With r2SCAN, we obtain for Ba4AsSe2 (Cmcm, orthorhombic) a lattice constant a of 4.645 Å, a lattice constant b of 15.32 Å, a lattice constant c of 15.45 Å, a density of 4.726 g/cm³, a mean distance to the nearest neighbour of 3.231 Å and a shortest distance between two atoms of 3.206 Å.
With PET-OMat-S (machine-learned potential), we obtain for the (100) face of Ir2UGe2 (P4/nmm, tetragonal) (4.1 Å slab) (remark: not the ground state) a surface energy of 1.0 J/m2.
With r2SCAN+rVV10, we obtain for the (11-20) face of ordered Ga0.5Al0.5P (R-3m, rhombohedral) (9.6 Å slab) an electron affinity of 4.3 eV.
With PBEsol, we obtain for LaVO3 (Pnma) (remark: not the ground state) a lattice constant a of 5.496 Å, a lattice constant b of 7.771 Å, a lattice constant c of 5.489 Å, a density of 6.739 g/cm³, a mean distance to the nearest neighbour of 2.063 Å and a shortest distance between two atoms of 1.979 Å. In experiments on it, a = 5.558, b = 7.834, c = 5.549 Å (diffraction, on the paper's own axes).
Calculations on the (110) face of ordered Hf1.5Zr0.5Co (Pmc2_1, orthorhombic) (3.8 Å slab) with HISS (remark: doubtful: it includes the strain energy of another functional's geometry) yield a surface energy of 2.3 J/m2.
With HSE06, we obtain for the (100) surface of CoNi3Cu2 (Pmn21) (3.7 Å film) (remark: doubtful) a spin polarisation near the Fermi level of -7.54 %.
Calculations on As_Te in TaHfSe3Te (P3m1, trigonal) (site fraction 1/4) with rVV10 (remark: doubtful) yield a substitution energy of 0.3 eV.
With TASK, we obtain for the (010) face of WYO4 (Cmmm, orthorhombic) (13.8 Å slab) a density of states within about 0.2 eV of the Fermi level of 0.437 states/eV per atom.